Calculated properties

- CdI2-type titanium ditelluride, two-dimensional crystal, 1L: DFT (LDA) energy of cleavage 0.3 J/m²
- FePt2Hg (110) (space group P4/mmm), slab thickness = 6.1 Å: DFT (LDA) total magnetic moment per atom 0.9 μB/atom
- InGaSeTe (space group Cm), two-dimensional crystal, thickness of 3 layers: PBE+D3(BJ) (remark: doubtful) electron affinity 4.3 eV
- BiVN2F2 (010) (space group Cmmm), slab thickness = 3.8 Å: DFT (LDA) work function φ 5.3 eV
- β-TaNO: rSCAN theoretical direct gap Eg,dir 2.520 eV; vs expt.: smallest direct gap 2.67 eV (powder, optical)
- NbCoPb (space group F-43m), (110) surface, 10.6 Å film: DFT (LDA) (remark: doubtful: it includes the strain energy of another functional's geometry) γ_surf 2.2 J/m²
- TiCo3, (111) film, about 8 Å thick, with Rh for the outermost Co: DFT (r2SCAN) density of electronic states g(E) within roughly 0.2 eV on either side of the Fermi level 0.782 states/eV per atom, spin polarisation of the electronic states near the Fermi level -41.25 %, largest single-site spin moment (m_max) 1.442 μB
- B20 manganese monosilicide (001), slab thickness = 4.5 Å: DFT (PBEsol) density of electronic states g(E) within roughly 0.2 eV on either side of the Fermi level 0.644 states/eV per atom, spin polarisation of the electronic states near the Fermi level -25.83 %, largest single-site spin moment (m_max) 2.740 μB
- tetragonal zirconium trialuminide (100), slab thickness = 10.0 Å: DFT (LDA) density of electronic states g(E) within roughly 0.2 eV on either side of the Fermi level 0.426 states/eV per atom
- Hf2ZrSTeSe4 (space group Cm): r²SCAN+D3(BJ) volumetric mass density 6.572 g/cm3, average nearest-neighbor distance 2.642 Å, cell parameter a 19.61 Å, b-axis lattice constant 3.772 Å, lattice parameter c 6.313 Å, ∠(a, c) of the conventional cell 90.74 deg
- AlGa2P3 (space group Cmc21): MACE-MPA-0 (machine-learned potential) GaP–AlP mixing energy (P63mc endmembers as reference) 3.209 meV atom⁻¹
- ordered Ta0.5Nb0.5C (space group R-3m), neutral vacancy on the C sublattice (V_C), pure-element reservoirs, 28-atom supercell: DFT (PBE) (remark: doubtful: it includes the strain energy of another functional's geometry) formation energy 0.3 eV
- C14 Laves phase CaLi2 (10-10), slab thickness = 10.6 Å: vdW-DF-cx (remark: doubtful: it includes the strain energy of another functional's geometry) γ_surf 0.7 J/m²
- LAO (space group I4/mcm): DFT (PBE) cell parameter a 5.387 Å, lattice parameter c 7.672 Å, volumetric mass density 6.381 g/cm3, average nearest-neighbor distance 2.042 Å, average bond length from Al to its 6 closest atoms 1.920 Å; vs expt.: LaAlO3 (pseudocubic perovskite, R-3c): density 6.51 g/cm³ (single crystal, 298 K)
- body-centered cubic tantalum metal (111), slab thickness = 4.7 Å: DFT (PBEsol) density of electronic states g(E) within roughly 0.2 eV on either side of the Fermi level 0.977 states/eV per atom
- ordered InP0.6As0.4 (space group I-4m2), Si dopant on an In site (Si_In) (site 2 of 3), x_Si = 20%: PBE0 (remark: doubtful) net spin magnetic moment per cell 0.333 μB, largest single-site spin moment (m_max) 0.084 μB
- ordered Ga1.5Al0.5O3 (space group R3), Hg dopant on a Ga site (Hg_Ga) (site 3 of 3), 1/12 substitution: MACE-MPA-0 (machine-learned potential) ΔE_sub 5.8 eV
- CuFeOSe (space group P3m1), Cl dopant on a Se site (Cl_Se), x_Cl = 25%: DFT (PBEsol) (remark: not the ground state) density of electronic states g(E) within roughly 0.4 eV on either side of the Fermi level 0.688 states/eV per atom, spin polarisation of the electronic states near the Fermi level -61.07 %, net spin magnetic moment per cell 16.72 μB, largest single-site spin moment (m_max) 3.684 μB
- ZnCdV2O7 (space group C2): DFT (PBE) enthalpy of formation -1.9 eV per atom
- Ga3ScAl2N6 (space group P31m), neutral antisite Sc on the Al sublattice (Sc_Al), calculated in a cell of 36 atoms: hybrid DFT (HSE06) theoretical width of the largest electronic gap close to EF 3.965 eV, theoretical gap between the highest occupied and lowest unoccupied levels 3.965 eV
- CuAg3Br4 (space group P-43m): PET-MAD-S 1.6 (machine-learned potential) mean atomic volume 28 A^3/atom
- cotunnite-type calcium hydride (010), slab thickness = 5.3 Å: PET-OMAD-S (machine-learned potential) γ_surf 0.8 J/m²
- LiCa (space group P4/mmm): DFT (PBE) (remark: doubtful: it includes the strain energy of another functional's geometry) alloy formation energy referenced to the Fm-3m phases of calcium and lithium -19.32 meV atom⁻¹
- HfZrSe4 (space group C2/m), sheet, 4 layers: hybrid DFT (HSE06) theoretical VBM–CBM gap 0.9 eV
- Ti3C2Si (space group P63/mmc), As dopant on a Si site (As_Si), 1/8 substitution: DFT (PBEsol) ΔE_sub -0.2 eV
- ordered AlP0.5As0.5 (11-20) (space group R3m), slab thickness = 17.8 Å: revPBE IP 5.4 eV
- Si7C (space group P-4m2), B dopant on a C site (B_C), 1/4 substitution: DFT (PBEsol) density of electronic states g(E) within roughly 0.4 eV on either side of the Fermi level 0.131 states/eV per atom
- η-AuSn4 (space group Ccce), (001) surface, 13.3 Å film: DFT (PBE) density of electronic states g(E) within roughly 0.2 eV on either side of the Fermi level 0.573 states/eV per atom
- Li4AuCuSb2 (space group R3m): DFT (r2SCAN) theoretical VBM–CBM gap 0.2 eV
- rock-salt SrO (space group Fm-3m), Ag substituting for Sr, 12.5% Ag: DFT (PBEsol) cell parameter a 5.081 Å, avg. dopant–NN distance (6 neighbors) 2.576 Å, per-atom volume change ΔV/V0 -3.095 %
- NbCo2 (space group Fd-3m), neutral vacancy on the Co sublattice (V_Co), supercell of 24 atoms, under cobalt-rich conditions: PET-OMat-S (machine-learned potential) formation energy 1.8 eV
- LaGeSn (100) (space group I-4m2), slab thickness = 8.7 Å: DFT (PBE) γ_surf 0.7 J/m²